First-principles data

HSE06 gives C24H22Na2O12P4 [P-1] a calculated smallest direct band-gap energy Eg,dir of 3.80 eV and a calculated Eg (with SOC) of 3.78 eV. HSE06 gives CaCdO2 [P4/mmm] a calculated smallest direct band-gap energy Eg,dir of 2.78 eV and a calculated Eg (with SOC) of 1.78 eV. In experiments on Cd0.5Ca0.5O (alloy, Fm-3m), the optical gap is 2.83 eV.